{"formula": "L12 Pt3Ag", "sg": "Pm-3m", "xc": "DFT (PBEsol)", "volume per atom [Å³ per atom]": 15.3, "experiment": "volume = 14.83 Å³/atom (diffraction)"}
{"formula": "ordered GeTe₀.₅S₁.₅", "sg": "C2, #5", "case": "+0.5% uniaxial strain along [010]", "xc": "DFT (PBEsol)", "volume per atom [Å³ per atom]": 26.3}
{"formula": "SrRhPdO₆", "sg": "P312, #149", "xc": "N12", "volume per atom [Å³ per atom]": 13.7}
{"formula": "RbSc₅Te₄Se₄", "sg": "Cm, #8", "xc": "DFT (PBEsol)", "volume per atom [Å³ per atom]": 27.8}
{"formula": "Sn₃MgS₄", "sg": "Pm-3m, #221", "xc": "DFT (r2SCAN)", "volume per atom [Å³ per atom]": 22.9}
{"formula": "Ca₄SnTe₅", "sg": "I4/mmm, #139", "case": "at 6 GPa", "xc": "PET-MAD-S 1.6 (machine-learned potential)", "volume per atom [Å³ per atom]": 28.9}
{"formula": "TiPt2S2Se4", "sg": "P3m1", "case": "at 1 GPa", "xc": "GFN1-xTB (tight binding)", "remark": "doubtful: it relaxed to a cell whose proportions differ from the given one's by over 8%", "volume per atom [Å³ per atom]": 17.7}
{"formula": "MgTaAu₆", "sg": "P4/mmm, #123", "xc": "BLYP", "volume per atom [Å³ per atom]": 19.3}
{"formula": "Co21NiPt2", "sg": "Immm", "xc": "EAM (force field)", "volume per atom [Å³ per atom]": 11.4}
{"formula": "HfRh₃B", "sg": "Pm-3m, #221", "xc": "CHGNet 0.3.0 (machine-learned potential)", "volume per atom [Å³ per atom]": 14.1}
{"formula": "C₅H₁₆N₂O₁₀P₂", "sg": "P-1, #2", "case": "at 0.5 GPa", "xc": "optPBE-vdW", "volume per atom [Å³ per atom]": 8.7, "experiment": "C5H16N2O10P2 (P-1) at ambient pressure: volume = 8.76 Å³/atom (193 K, diffraction)"}
{"formula": "NbMnNiAl", "sg": "F-43m, #216", "xc": "r2SCAN+rVV10", "volume per atom [Å³ per atom]": 13.1}
{"formula": "Si₅Se₇", "sg": "C2/m, #12", "xc": "PET-OMat-S (machine-learned potential)", "remark": "doubtful: it relaxed to a cell whose proportions differ from the given one's by over 8%", "volume per atom [Å³ per atom]": 23.5}
{"formula": "Hf₃NbCN₂", "sg": "Imm2, #44", "xc": "PET-OMAD-S (machine-learned potential)", "volume per atom [Å³ per atom]": 12.9}
{"formula": "HfZrLiCuSn4", "sg": "Pmm2", "xc": "MACE-MPA-0 (machine-learned potential)", "volume per atom [Å³ per atom]": 20.3}
{"formula": "Ta2N", "sg": "P-31m", "case": "+0.75% biaxial strain in the (0001) plane", "xc": "DFT (LDA)", "volume per atom [Å³ per atom]": 13.0}
{"formula": "TaPt₂Ni", "sg": "I4/mmm, #139", "case": "+2% uniaxial strain along [001]", "xc": "BEEF-vdW", "volume per atom [Å³ per atom]": 15.0}
{"formula": "Sc₂SiO", "sg": "R-3m, #166", "xc": "DFT (PBEsol)", "volume per atom [Å³ per atom]": 14.4}
{"formula": "Cr₂O", "sg": "Pbcn, #60", "xc": "DFT (r2SCAN)", "volume per atom [Å³ per atom]": 9.6}
{"formula": "CaRhSe₃", "sg": "Cmcm, #63", "xc": "MACE-MPA-0 (machine-learned potential)", "volume per atom [Å³ per atom]": 21.6}
{"formula": "WTiSi₂C₄", "sg": "P3m1, #156", "case": "P3m1 order with 20% unlike pairs", "xc": "DFT (r2SCAN)", "volume per atom [Å³ per atom]": 11.7}
{"formula": "Nb₃MoAs₆", "sg": "Cm, #8", "xc": "PET-OMAD-S (machine-learned potential)", "volume per atom [Å³ per atom]": 18.1}
{"formula": "VRh", "sg": "P4/mmm, #123", "case": "at 3 GPa", "xc": "hybrid DFT (HSE06)", "volume per atom [Å³ per atom]": 13.0, "experiment": "VRh (P4/mmm) at ambient pressure: volume = 13.58 Å³/atom (diffraction)"}
{"formula": "Hf₃Co₈Cu", "sg": "R3m, #160", "xc": "DFT (r2SCAN)", "volume per atom [Å³ per atom]": 13.1}